DFT results

Crystal	Space group	Functional	Result	measured
rhombohedral CsGeCl3	R3m	HSEsol	mean atomic volume 31 Å^3/atom	-
YbFe₄Ge₂	P4₂/mnm	r2SCAN	highest magnetic moment on any atom 2.71 μ_B; saturation magnetic polarisation Js 1.12 T; abs((N_↑ − N_↓)/(N_↑ + N_↓)) at EF 40 %; energy of the lowest non-ferromagnetic order relative to the ferromagnetic state 25 meV per magnetic atom	-
Pt₉B	P3̄1m	r2SCAN	net spin moment 0.0 μB/atom	-
wurtzite magnesium monosulfide	-	r2SCAN	mean atomic volume 23 Å^3/atom	MgS (Fm-3m): volume = 17.61 Å³/atom (diffraction)
MnSnF₈	Cmmm	HSE06	calculated bandgap energy 3.2 eV	-
lithium rhenate(VII) (LiReO₄)	F4̄3m	r2SCAN+U	theoretical density 2.84 g cm⁻³; energy above the lowest-energy combination of other phases 21 meV atom⁻¹	LiReO4 (phase not stated): density = 4.61 g/cm³
Ba₃WO₃(BO₃)₂	R3m	r2SCAN	theoretical density 6.13 g cm⁻³; energy above the lowest-energy combination of other phases 69 meV atom⁻¹; cohesive energy per atom 6.33 eV atom⁻¹	-
KLi₂P	Fm3̄m	the Wannier-Mott model (on r2SCAN's masses and permittivity)	calculated excitonic binding energy entering the optical bandgap 0.08 eV	-